Computed values

LaYAl2O6 [I-42m] (+0.8% uniaxial strain along [100]) was studied in HSE06, where its calculated smallest direct gap equals 5.217 eV.

Within LDA, Li3LaPBi [P3m1] is found to have a calculated smallest direct gap of 0.895 eV.

GeO [Pmn2_1] was studied in HSE06@PBE, where its calculated smallest direct gap equals 2.657 eV.

Within GW (G₀W₀@PBE), Tl2ClBr [P4/mmm] is found to have a calculated smallest direct gap of 3.273 eV.

Within HSE06, HgZnSeTe [R3m] (-3% biaxial strain in the (10-10) plane) is found to have a calculated smallest direct gap of 0.517 eV.

Within HSE06@PBE, cubic Li2S (-2% biaxial strain parallel to (001)) is found to have a calculated smallest direct gap of 5.543 eV.

Experiment gives HfO2 (monoclinic, P21/c) a smallest direct gap of 5.61 eV (powder, 300 K, diffuse reflectance). cubic HfO2 [Fm-3m] was studied in PBEsol, where its calculated smallest direct gap equals 3.747 eV.

Within GW (G₀W₀@PBE), YInGa2Al2P6 [Cm] (-2.4% biaxial strain parallel to (010)) is found to have a calculated smallest direct gap of 1.882 eV.

GaSc3O6 [R3] was studied in LDA, where its calculated smallest direct gap equals 4.262 eV.

CaBe2As2 [P-3m1] (uniaxial strain ε = +1% along [0001]) was studied in HSE06@PBE, where its calculated smallest direct gap equals 2.118 eV.

Within SCAN, InAlSb2 [P-4m2] is found to have a calculated smallest direct gap of 0.714 eV.

ScInN2 [Pmmn] was studied in HSE03, where its calculated smallest direct gap equals 2.704 eV.

Within HSE06@PBE, Y3AlO6 [Cm] (4 GPa) is found to have a calculated smallest direct gap of 5.678 eV.

Within r2SCAN, In2Ga2P3As [Cm] is found to have a calculated smallest direct gap of 1.128 eV.

When Cu2O (Pn-3m) is measured, the band gap is 2.0 eV (0 K). Cu2O [Pn-3m] was studied in GW (G₀W₀@PBE), where its calculated smallest direct gap equals 1.092 eV.

InGaAlP3 [Cm] was studied in PBE0@PBE, where its calculated smallest direct gap equals 2.917 eV.

Within GLLB-SC, GeC3O8 [C2] (+1.5% biaxial strain in the (001) plane) is found to have a calculated smallest direct gap of 7.097 eV.

Within PBE, La3YO6 [P3m1] (+1% biaxial strain parallel to (0001)) is found to have a calculated smallest direct gap of 3.957 eV.

In experiments on NaCl (Fm-3m), the band gap is 8.75 eV (at an uncertain temperature). NaCl was studied in PBEsol, where its calculated smallest direct gap equals 4.815 eV.

Within B3LYP, half-Heusler ZrPtGe (at the lattice parameters of TiPtGe) is found to have a calculated smallest direct gap of 3.077 eV.

When TlI (Cmcm) is measured, the band gap is 2.87 eV (single crystal, 2 K, polarised reflectance). Within r2SCAN, TlI [Fm-3m] is found to have a calculated smallest direct gap of 2.470 eV.

CaMgCl4 [C2/m] (uniaxial strain ε = -1% along [010]) was studied in r2SCAN0, where its calculated smallest direct gap equals 7.648 eV.

In experiments on unstrained BaTiO3 (tetragonal, P4mm), the smallest direct gap is 3.05 eV (single crystal, 298 K, from k^2 extrapolation, optical absorption edge). orthorhombic perovskite BaTiO3 (-3% biaxial strain parallel to (010)) was studied in HSEsol, where its calculated smallest direct gap equals 4.115 eV.

cubic PbZrO3 [Pm-3m] was studied in HSE06, where its calculated smallest direct gap equals 3.477 eV.

Cd3ZnSSe3 [R3m] was studied in PBEsol0, where its calculated smallest direct gap equals 2.163 eV.

nitratine (NaNO3) (+2.4% biaxial strain parallel to (0001)) was studied in HSE06@PBE, where its calculated smallest direct gap equals 5.417 eV.

Li2AsPS6 [Cm] (+1% biaxial strain parallel to (100)) was studied in PBE, where its calculated smallest direct gap equals 1.671 eV.

Within AM05, Rb2SnF6 [P-3m1] is found to have a calculated smallest direct gap of 5.147 eV.

Within PBE, a two-dimensional (2D) nanosheet of In3GaSe4 (+1.2% in-plane uniaxial strain perpendicular to the shortest lattice vector) is found to have a calculated smallest direct gap of 1.442 eV.

KLuF4 [R-3m] was studied in PBE0@PBE, where its calculated smallest direct gap equals 10.62 eV.

Within LDA, TiPtS4 [P2/m] (at the lattice parameters of HfPtS4) is found to have a calculated smallest direct gap of 0.391 eV.

HfSnS4 [P-3m1] (+2.4% (0001) biaxial strain, out-of-plane dimension fixed) was studied in vdW-DF-cx, where its calculated smallest direct gap equals 1.606 eV.